Simulation summary

Compound & Symmetry & System & Theory & Remark & Result & lab value \\
\hline
As4 B3 Ga1 & P3m1, #156 & - & DFT-PBEsol & - & volume 15.5 Å³/atom & - \\
I2 P1 Pb1 Y1 & P$\bar{6}$m2, #187 & - & DFT (LDA) & - & mean electron effective mass 1.01 m_e & - \\
Hg2 Pb3 Te6 Zn1 & P3m1, #156 & on the lattice of Cd3Hg2ZnTe6 & DFT-PBE & - & mean distance to the nearest neighbour 2.797 Å; mean distance from the Pb site to its 4 nearest neighbours 2.983 Å & - \\
bismuth sulfide (Bi$_2$S$_3$) & - & two-dimensional crystal & PBE+D3 & - & ionization energy 6.34 eV & - \\
BaTiSi3O9 & P-6c2 & +0.5% biaxial strain in the (10-10) plane & DFT-r2SCAN & - & lattice constant c 9.857 Å; density 3.628 g/cm³; mean distance to the nearest neighbour 1.725 Å; shortest distance from Ba to its first shell of neighbours 2.773 Å; longest distance from Ba to its first shell of neighbours 2.787 Å; strain normal to the (10-10) plane -0.396 % & unstrained BaTiSi3O9 (P-6c2): a = 6.61, c = 9.73 Å; unstrained BaTiSi3O9 (benitoite, P-6c2): density = 3.7 g/cm³ (specific gravity of natural mineral) \\
Al2 Mn1 Ni3 & P4/mmm, #123 & - & DFT-PBEsol & - & bulk modulus 171 GPa & - \\
C2 Co3 Fe3 Pb2 & Pmmm, #47 & - & SevenNet-0 (machine-learned potential) & - & lowest optical phonon at the zone centre (negative if imaginary) 55.48 cm⁻¹ & - \\
paraelectric lithium niobate & R$\bar{3}$c, #167 & - & DFT-r2SCAN & - & formation energy -2.83 eV/atom & LiNbO3 (rhombohedral, R3c): formation enthalpy = -1342 kJ/mol, or -2.782 eV/atom (powder, 298 K, oxide melt solution calorimetry with thermochemical cycle) \\
Ag3 Rh3 Sb2 & P4mm, #99 & on the lattice of Co3Ag3Sb2 & DFT-r2SCAN & - & theoretical band gap 0.00 eV & - \\
trimolybdenum phosphide (Mo$_3$P) & I$\bar{4}$2m, #121 & -2.25% uniaxial strain along [001] & DFT-PBE & doubtful: it includes the strain energy of another functional's geometry & energy relative to the unstrained cell 15.05 meV/atom & - \\
Fe1 Mn1 Ni3 Pd3 & P$\bar{4}$m2, #115 & - & PET-OMat-S (machine-learned potential) & - & formation energy -0.10 eV/atom & - \\
Cd1 Mg1 O6 Sn2 & R3, #146 & - & DFT-PBE & - & volume 12.5 Å³/atom & - \\